Simulation summary

As measured, Ag1 F1 Sr1 Te1 (P4/nmm) has c = 9.595 Å. hybrid DFT (HSE06) predicts that Ag1 F1 Sr1 Te1 in P4/nmm, #129 (remark: doubtful: two programs disagree under PBEsol) has a c of 9.703 Å.
DFT (r2SCAN) gives the Si(C) defect in C1 Ga1 Mn1 Ti1 in P-6m2, #187 (sublattice concentration 1/8) (remark: doubtful) a c of 12.61 Å and a volumetric strain based on volume per atom of 4.703 %.
DFT (r2SCAN) gives Ga3 Mg3 Ni1 Pd2 in P-62m, #189 (remark: doubtful) a c of 3.175 Å.
r²SCAN+D3(BJ) predicts that the Sb(S) defect (site 5 of 8) in Mo1 S8 Sn2 W1 in P3m1, #156 (sublattice concentration 1/32) (remark: doubtful) has a c of 24.45 Å.
DFT (PBEsol) gives the Al(Pt) defect (11-fold site) in Pt2 Si1 in P-62m, #189 (dopant: Al, 8.33%) a c of 3.302 Å, a mean dopant–neighbour distance over the 11 closest atoms of 2.726 Å and a volumetric strain based on volume per atom of 0.681 %.
hybrid DFT (HSE06) predicts that the Se(O) defect in scheelite-type BaWO4 (dopant: Se, 6.25%) has a c of 13.19 Å, an average distance from the dopant site to its nearest neighbor of 2.312 Å and a volumetric strain based on volume per atom of 6.692 %.
DFT (r2SCAN) gives Pt substituting for V in scheelite-type ScVO4 in I41/a (1 in 4) a c of 10.51 Å, a mean dopant–neighbour distance over the 4 closest atoms of 1.932 Å and a volumetric strain based on volume per atom of 0.550 %.
DFT (r2SCAN) predicts that the La(Ti) defect in Ni4 Ti3 in R-3, #148 (sublattice concentration 1/12) has a c of 5.037 Å, a mean dopant–neighbour distance over the 10 closest atoms of 2.907 Å and a volumetric strain based on volume per atom of 4.645 %.